crystal, symmetry, case, theory, remark, result, experiment
BaAu3B2, P6/mmm, -, PET-MAD-S 1.6 (machine-learned potential), without LO-TO splitting, ω_max(Γ) 358 cm⁻¹, -
PtPd₂, "Cmcm, orthorhombic", uniaxial strain ∥ [001]: -3%, r2SCAN meta-GGA, -, longest Pt–X distance (X = first-shell neighbor) 2.850 Å; avg. transverse strain εT 1.448 %, -
Fe2Pd, Fd-3m, -, GGA-PBEsol, -, DOS within ~0.2 eV of EF 0.741 states/eV per atom; spin polarization near the Fermi level -12.15 %; Voigt–Reuss–Hill shear modulus 96.69 GPa; E_VRH 249.7 GPa; elastic stiffness coefficient c11 306.8 GPa; elastic stiffness coefficient c12 145.5 GPa, -
Ga2O3, R-3, at 9 GPa, DFT-LDA, -, cell volume per atom 9.6 A^3/atom, "Ga2O3 (C2/m) at ambient pressure: volume = 10.44 Å³/atom (273 K, diffraction)"
ZnAgGaTe₃, "Cm, monoclinic", -, GGA-PBEsol, -, lowest Γ-point phonon frequency excluding acoustic modes (imaginary reported as negative) 32.31 cm⁻¹; average κL at 300 K 3.992 W/(m·K); average lattice thermal conductivity of the isotopically pure crystal at 300 K 4.035 W/(m·K), -
SnSe2, R-3m, at 1.5 GPa, r2SCAN+rVV10, -, volume change -4.827 %, -
BaSrZnO2Br2, Cm, -, MACE-MPA-0 (machine-learned potential), -, cell volume per atom 24.3 A^3/atom, -
KNa2CaH5, Immm, -, WC, -, calculated energy band gap 2.64 eV, -
GaSiCN, "P3m1, trigonal", fixed AlSiCN cell, r2SCAN meta-GGA, -, calculated energy band gap 3.67 eV, -
Li₄Ta₃NbO₁₂, "Im3̄m, cubic", -, HSE06 hybrid DFT, -, "calculated direct gap Eg,dir 3.573 eV", -
LaSeO, I4/mmm, -, GGA-PBEsol, -, elastic stiffness coefficient c13 38.03 GPa; elastic stiffness coefficient c33 116.6 GPa; elastic stiffness coefficient c44 6.56 GPa; VRH Poisson's ratio 0.359, -
Pt3Cd, P4/mmm, -, GGA-PBEsol, -, bulk resistivity at room temperature 13.9 μΩ-cm, -
copper monoxide, "P3m1, trigonal", -, r2SCAN meta-GGA, -, cell volume per atom 11.1 A^3/atom, CuO (C2/c): volume = 10.13 Å³/atom (diffraction)
Nb₂Ta₂CN₃, "P3m1, trigonal", -, PET-MAD-S 1.6 (machine-learned potential), without LO-TO splitting, ω_max(Γ) 662 cm⁻¹, -
chalcopyrite zinc germanium diphosphide, -, (001) in-plane biaxial strain of +3.6%, v2-sregTM, -, "calculated direct gap Eg,dir 1.069 eV", "unstrained ZnGeP2 (chalcopyrite, I-42d): smallest direct gap = 2.37 eV (300 K, A transition, pseudodirect material)"
InGaAl₂N₄, "P4̄2m, tetragonal", (110) in-plane biaxial strain of +0.8%, r2SCAN meta-GGA, -, strain energy Es 1.720 meV atom⁻¹; half-trace of the in-plane stress tensor (compression negative) 3.092 GPa, -